DFT results

Within PET-OMAD-S (machine-learned potential), tetragonal Al4PSbAs2 (space group No. 82) (+0.8% isotropic strain within the (001) plane) is found to have an E_strained − E_unstrained of 0.919 meV/atom and an average in-plane stress (tensile positive) of 0.775 GPa.
MgS (space group P63mc) was studied in PET-MAD-S 1.6 (machine-learned potential), where its V/N equals 23 Å3/atom. When MgS (Fm-3m) is measured, the volume is 17.61 Å³/atom (diffraction).
hexagonal Na2LiSbO4 (space group No. 187) was studied in DFT (r2SCAN) (remark: doubtful: it includes the strain energy of another functional's geometry), where its formation energy from the elements equals -1.5 eV per atom.
Within PET-OMAD-S (machine-learned potential), wurtzite GaP (space group P63mc) (-1.2% uniaxial strain along [11-20]) is found to have an E_strained − E_unstrained of 1.148 meV/atom and a uniaxial stress σ (positive in tension) of -1.511 GPa.
hexagonal MnMoN2 (space group No. 187) (+2% isotropic strain within the (11-20) plane) was studied in DFT (PBEsol), where its V/N equals 9 Å3/atom.
Within DFT (r2SCAN), HfTi3Si4 (space group Pm) (-1% biaxial strain in the (001) plane) is found to have a distance from titanium to the furthest atom in its first coordination sphere of 2.833 angstrom and a lattice strain Δd/d_0 of the (001) planes of 0.852 %.
Within DFT (PBEsol), a 2D form of CuNiBr4 (remark: doubtful) is found to have a vacuum work function of 5.9 eV.
A 2D form of VTe2 was studied in DFT (LDA), where its largest atomic spin magnetic moment equals 0.004 μ_B.
GeSi7 (space group P-4m2) (-3% biaxial strain in the (001) plane) was studied in DFT (r2SCAN), where its hole eff. mass (directional harmonic avg.) equals 0.202 m_e, its E_strained − E_unstrained equals 22.07 meV/atom and its average in-plane stress (tensile positive) equals -5.974 GPa.
orthorhombic Sb2O3 (space group No. 56) (+1.5% isotropic strain within the (001) plane) was studied in DFT (PBEsol), where its electron band mass equals 0.54 m_e.
CaPbZrTiO6 (space group Pm) (+1% biaxial strain in the (010) plane) was studied in DFT (PBEsol), where its distance from titanium to the furthest atom in its first coordination sphere equals 2.010 angstrom and its lattice strain Δd/d_0 of the (010) planes equals -0.765 %.
B2 LiAg (uniaxially strained by -2% along [110]) was studied in DFT (PBEsol) (remark: without LO-TO splitting), where its maximum zone-center phonon frequency (no LO-TO splitting) equals 348 cm-1.
Within DFT (PBEsol), tetragonal K4PtNiH4 (space group No. 123) is found to have a formation energy from the elements of -0.1 eV per atom.
Within DFT (PBE), rhombohedral MoRu (space group No. 166) is found to have a V/N of 15 Å3/atom.
Within DFT (PBE), hexagonal CaPt2Al9 (space group No. 191) (+2% isotropic strain within the (0001) plane) is found to have an a-axis lattice constant of 8.376 angstrom, a c lattice constant of 3.820 angstrom, a D_calc of 4.816 g cm⁻³, a mean distance to the closest neighbouring atom of 2.657 angstrom, a minimum distance from Ca to its nearest neighbors of 3.471 angstrom and a distance from calcium to the furthest atom in its first coordination sphere of 3.471 angstrom.
CsCl-type CsBr (space group Pm-3m) was studied in PBEsol+D3(BJ), where its hole eff. mass (directional harmonic avg.) equals 0.927 m_e.
Within DFT (PBEsol), orthorhombic Ti2Au3In3 (space group No. 38) (under an applied pressure of 6 GPa) is found to have a distance from indium to the furthest atom in its first coordination sphere of 3.058 angstrom and a (V − V_0)/V_0 of -4.420 %.
Within DFT (PBEsol), trigonal CdHgSeTe (space group No. 156) is found to have a formation energy from the elements of -0.3 eV per atom.
Within SevenNet-l3i5 (machine-learned potential), FePtPdNi (space group Pmmm) (-3% biaxial strain in the (010) plane) is found to have a V/N of 13 Å3/atom.
ZrCoBi (space group F-43m) (-1.5% uniaxial strain along [001], other dimensions held) was studied in DFT (PBEsol) (remark: without LO-TO splitting), where its maximum zone-center phonon frequency (no LO-TO splitting) equals 231 cm-1.
Within DFT (PBE), trigonal PbSiC2 (space group No. 156) (-1.5% isotropic strain within the (10-10) plane) (remark: doubtful) is found to have a mean clamped-ion dielectric constant of 10.50.
orthorhombic ordered Zr0.25Ti0.75Se2 (space group No. 21) was studied in DFT (r2SCAN), where its V/N equals 24 Å3/atom.
Within GFN1-xTB (tight binding), trigonal ordered Ge1.5Si0.5C (space group No. 156) is found to have a min. optical phonon freq. at Γ (imag. as negative) of 54.29 cm-1.
Within hybrid DFT (HSE06), a 2D form of NiCl2 (lattice parameters set to ZnCl2 values) is found to have a magnetic moment per atom of 0.7 μ_B/atom.